First-principles data

With r2SCAN, we obtain for LaOSe (space group Cmce) a modulus of rigidity (G) of 41.5 GPa, an E of 107 GPa, a negative ratio of transverse to axial strain of 0.30, a D<sub>calc</sub> of 6.16 g/cc, an incompressibility K of 86.8 GPa and a Ranganathan–Ostoja-Starzewski anisotropy index of 0.50.

With r2SCAN, we obtain for MgK<sub>2</sub>H<sub>4</sub> (space group I4/mmm, tetragonal) a modulus of rigidity (G) of 18.8 GPa, an E of 45.0 GPa, a negative ratio of transverse to axial strain of 0.19, a D<sub>calc</sub> of 1.63 g/cc, an incompressibility K of 24.4 GPa and a Ranganathan–Ostoja-Starzewski anisotropy index of 0.36.

Calculations on KLi6BiO6 (space group R-3m) with r2SCAN yield a modulus of rigidity (G) of 47.4 GPa, an E of 121 GPa, a negative ratio of transverse to axial strain of 0.27, a D<sub>calc</sub> of 4.32 g/cc, an incompressibility K of 89.5 GPa and a Ranganathan–Ostoja-Starzewski anisotropy index of 0.87.

With r2SCAN, we obtain for Mg2Ag2Ga3 (space group C2/m) a modulus of rigidity (G) of 20.2 GPa, an E of 55.3 GPa, a negative ratio of transverse to axial strain of 0.37, a D<sub>calc</sub> of 6.10 g/cc, an incompressibility K of 70.0 GPa and a Ranganathan–Ostoja-Starzewski anisotropy index of 2.3.

With r2SCAN, we obtain for Nd2AlO3N (space group I4mm) a modulus of rigidity (G) of 118 GPa, an E of 293 GPa, a negative ratio of transverse to axial strain of 0.25, a D<sub>calc</sub> of 7.26 g/cc, an incompressibility K of 191 GPa and a Ranganathan–Ostoja-Starzewski anisotropy index of 0.17. Measurements on it find a density of 7.05 g/cm³ (tetragonal, experimental, not X-ray).

Calculations on GaScAg<sub>2</sub>S<sub>4</sub> (space group I-4, tetragonal) with r2SCAN yield a modulus of rigidity (G) of 13.7 GPa, an E of 38.4 GPa, a negative ratio of transverse to axial strain of 0.40, a D<sub>calc</sub> of 4.16 g/cc, an incompressibility K of 63.7 GPa and a Ranganathan–Ostoja-Starzewski anisotropy index of 0.68.

Calculations on C<sub>13</sub>H<sub>14</sub>N<sub>2</sub>O<sub>4</sub> (space group P2<sub>1</sub>, monoclinic) with r2SCAN+rVV10 yield a modulus of rigidity (G) of 4.7 GPa, an E of 12.8 GPa, a negative ratio of transverse to axial strain of 0.36, a D<sub>calc</sub> of 1.53 g/cc, an incompressibility K of 14.9 GPa and a Ranganathan–Ostoja-Starzewski anisotropy index of 4.6.

With r2SCAN, we obtain for Sc<sub>6</sub>P<sub>5</sub>Se (space group C2/m, monoclinic) a modulus of rigidity (G) of 71.7 GPa, an E of 174 GPa, a negative ratio of transverse to axial strain of 0.21, a D<sub>calc</sub> of 3.66 g/cc, an incompressibility K of 101 GPa and a Ranganathan–Ostoja-Starzewski anisotropy index of 0.27.

With r2SCAN, we obtain for AlRuCoGe (space group F-43m, cubic) a modulus of rigidity (G) of 75.2 GPa, an E of 201 GPa, a negative ratio of transverse to axial strain of 0.34, a D<sub>calc</sub> of 8.62 g/cc, an incompressibility K of 204 GPa and a Ranganathan–Ostoja-Starzewski anisotropy index of 0.14.

With r2SCAN, we obtain for TiHfC (space group Pmmn, orthorhombic) a modulus of rigidity (G) of 95.0 GPa, an E of 235 GPa, a negative ratio of transverse to axial strain of 0.24, a D<sub>calc</sub> of 8.90 g/cc, an incompressibility K of 143 GPa and a Ranganathan–Ostoja-Starzewski anisotropy index of 0.44.

With r2SCAN, we obtain for B2 CoTi a modulus of rigidity (G) of 89.8 GPa, an E of 227 GPa, a negative ratio of transverse to axial strain of 0.26, a D<sub>calc</sub> of 6.65 g/cc, an incompressibility K of 161 GPa and a Ranganathan–Ostoja-Starzewski anisotropy index of 0.00. When it is measured, the shear modulus is 54 GPa, the Young's modulus is 143 GPa and the bulk modulus is 154 GPa.

With r2SCAN, we obtain for C36 Zn<sub>2</sub>Ta a modulus of rigidity (G) of 104 GPa, an E of 260 GPa, a negative ratio of transverse to axial strain of 0.24, a D<sub>calc</sub> of 11.9 g/cc, an incompressibility K of 169 GPa and a Ranganathan–Ostoja-Starzewski anisotropy index of 0.00.

Calculations on PbMo<sub>2</sub>O<sub>11</sub>Se<sub>2</sub> (space group P-1, triclinic) with r2SCAN+rVV10 yield a modulus of rigidity (G) of 24.1 GPa, an E of 60.8 GPa, a negative ratio of transverse to axial strain of 0.26, a D<sub>calc</sub> of 5.23 g/cc, an incompressibility K of 33.9 GPa and a Ranganathan–Ostoja-Starzewski anisotropy index of 2.0.

Calculations on pyrochlore Lu2Ge2O7 (space group Fd-3m) with r2SCAN yield a modulus of rigidity (G) of 131 GPa, an E of 329 GPa, a negative ratio of transverse to axial strain of 0.26, a D<sub>calc</sub> of 8.53 g/cc, an incompressibility K of 226 GPa and a Ranganathan–Ostoja-Starzewski anisotropy index of 0.04.

With r2SCAN, we obtain for GaZn<sub>2</sub>Cu<sub>3</sub> (space group Cmmm, orthorhombic) a modulus of rigidity (G) of 35.9 GPa, an E of 98.7 GPa, a negative ratio of transverse to axial strain of 0.38, a D<sub>calc</sub> of 8.56 g/cc, an incompressibility K of 133 GPa and a Ranganathan–Ostoja-Starzewski anisotropy index of 22.

Calculations on SnNi<sub>2</sub>Ba (space group Pmmn, orthorhombic) with r2SCAN yield a modulus of rigidity (G) of 21.3 GPa, an E of 56.8 GPa, a negative ratio of transverse to axial strain of 0.33, a D<sub>calc</sub> of 6.67 g/cc, an incompressibility K of 55.6 GPa and a Ranganathan–Ostoja-Starzewski anisotropy index of 1.4.